Calculated properties

## PtIrSi (platinum iridium silicide) in P4/nmm, no. 129
HSE06 results
volume: 14.8 Å³ per atom

## HfTe (hafnium telluride) in P$\bar{6}$m2, no. 187, under 8 GPa
HSE06 results
volume: 21.7 Å³ per atom

## BeHg$_{2}$Cd$_{2}$S$_{5}$ (beryllium mercury cadmium sulfide) in Imm2, no. 44
HSE06 results
volume: 23.1 Å³ per atom

## delafossite LaCuO$_{2}$, ε_[11$\bar{2}$0] = +3%, uniaxial
LDA results
volume: 17.4 Å³ per atom
measured: unstrained LaCuO2 (R-3m): volume 18.10 Å³/atom (diffraction)

## Ta3In in Pm-3n
r²SCAN results
volume: 18.6 Å³ per atom

## TlCdRhCl$_{6}$ (thallium cadmium rhodium chloride) in P312, no. 149, +1% (10$\bar{1}$0) biaxial strain
r²SCAN results
volume: 28.8 Å³ per atom

## LiO (lithium oxide) in P$\bar{6}$m2, no. 187, under 4 GPa
WC results
volume: 7.9 Å³ per atom
measured: LiO (P63/mmc) at ambient pressure: volume 8.37 Å³/atom (diffraction)

## Sr$_{2}$RuGa intermetallic in R3m, no. 160, -1.5% (0001) biaxial strain
PET-MAD-S 1.6 (machine-learned potential) results
volume: 31.8 Å³ per atom

## HfZrW$_{4}$ intermetallic in F$\bar{4}$3m, no. 216
TPSS results
volume: 18.3 Å³ per atom

## InGaN$_{2}$ (indium gallium nitride) in P2/m, no. 10
HSE06 results
volume: 11.0 Å³ per atom

## La$_{3}$MnSb (lanthanum manganese antimonide) in P4mm, no. 99
HSE06 results
volume: 28.6 Å³ per atom

## BaTl2Te4 in P4/nbm
r²SCAN results
volume: 39.3 Å³ per atom

## BiTlF$_{6}$ (bismuth thallium fluoride) in R$\bar{3}$, no. 148
HSE06 results
volume: 21.0 Å³ per atom

## Ti$_{2}$Ir$_{2}$BiSb (titanium iridium bismuth antimonide) in P$\bar{4}$m2, no. 115
HSE06 results
volume: 19.6 Å³ per atom

## Al1 Ca3 Ga2 O14 Si2 Ta1 in C2, no. 5
r²SCAN results
volume: 12.2 Å³ per atom

## S3 Se1 Sr5 Te1 in Cm, no. 8
r²SCAN results
volume: 30.3 Å³ per atom

## Bi1 Ge1 Lu1 in Cmcm, no. 63
SevenNet-l3i5 (machine-learned potential) results
volume: 25.1 Å³ per atom

## Pt$_{3}$Ag$_{2}$ intermetallic in P$\bar{3}$m1, no. 164
WC results
volume: 15.7 Å³ per atom

## BiAlF$_{6}$ (bismuth aluminum fluoride) in R$\bar{3}$, no. 148, under 16 GPa
PBEsol results
volume: 10.9 Å³ per atom

## Ba2MgIn3 in Cm, +1.5% biaxial strain in the (001) plane
HISS results
volume: 33.7 Å³ per atom

## CoPdNi4 in F-43m
MACE-MPA-0 (machine-learned potential) results
volume: 12.2 Å³ per atom

## Hf2 Se4 Ta1 Te2 in C2/m, no. 12
r2SCAN+D3(BJ) results
volume: 26.3 Å³ per atom

## PtZnAgSb (platinum zinc silver antimonide) in F$\bar{4}$3m, no. 216
HSE06 results
volume: 18.0 Å³ per atom

## Sc$_{9}$Hf$_{2}$Zr intermetallic in Immm, no. 71, ε_[010] = -2.25%, uniaxial
PBEsol results
volume: 22.5 Å³ per atom

## Ge5SSe3Te in R3m
PBEsol results
volume: 22.2 Å³ per atom

## As1 Au1 Cu2 Se4 in I$\bar{4}$2m, no. 121
PBEsol results
volume: 22.2 Å³ per atom

## Rh in Fm$\bar{3}$m, no. 225
LDA results
volume: 13.3 Å³ per atom
measured: volume 13.75 Å³/atom (diffraction)

## Y3CuS6 in P-1
LDA results
volume: 20.5 Å³ per atom

## Ge1 S3 Se3 Sn2 in P3m1, no. 156
r2SCAN+D3(BJ)-ATM results
volume: 23.8 Å³ per atom

## As1 F6 Li1 in C2/m, no. 12
r²SCAN results
volume: 12.2 Å³ per atom

## Zr$_{5}$TiO$_{3}$ (zirconium titanium oxide) in P31m, no. 157
PBEsol results
volume: 15.1 Å³ per atom

## Pd$_{2}$AgCu$_{3}$ intermetallic in P4/mmm, no. 123
r2SCAN+SOC results
volume: 13.6 Å³ per atom